Simulation summary

With r2SCAN+rVV10, we obtain for h-BN (+2.4% biaxial strain in the (0001) plane) a volume of 9.3 Å3/atom. Measurements on unstrained BN (P63/mmc) find a volume of 9.04 Å³/atom (diffraction).
Calculations on orthorhombic FePtPdNi (#47) with LAK yield a near-Fermi-level density of states (DOS, window half-width ≈ 0.2 eV) of 0.534 states/eV per atom, a ⟨v$_{F}$⟩ of 4.175 10⁵ m/s, a spin polarization near the Fermi level of -59.12 % and a largest local magnetic moment (spin contribution) of 3.472 μ_B.
With PW91, we obtain for orthorhombic PdNiGeSi (#31) a calculated bandgap of 0.00 eV.
With PBE, we obtain for orthorhombic Nb$_{2}$MnSi$_{6}$ (#21) (+1% biaxial strain in the (001) plane) a largest Nb–ligand distance in the first coordination shell of 2.749 Å and a (001) out-of-plane strain of -0.479 %.